DFT results

orthorhombic As1 Nb8 P7 (Cmm2, #35) ((010) in-plane biaxial strain of +1.6%) was studied in MACE-MPA-0 (machine-learned potential), where its volume equals 16.1 Å³/atom.

Within PBEsol, stannite Cu2HgGeS4 (I-42m) is found to have a volume of 19.5 Å³/atom. Measurements on it find a volume of 19.84 Å³/atom (diffraction).

tetragonal scheelite bismuth vanadate ((110) in-plane biaxial strain of -3%) was studied in PBEsol, where its volume equals 12.2 Å³/atom. Experiment gives unstrained BiVO4 (Pbcn) a volume of 13.51 Å³/atom (diffraction).

Within PBEsol, Li2MgGeSe3S (P1) is found to have a volume of 23.1 Å³/atom.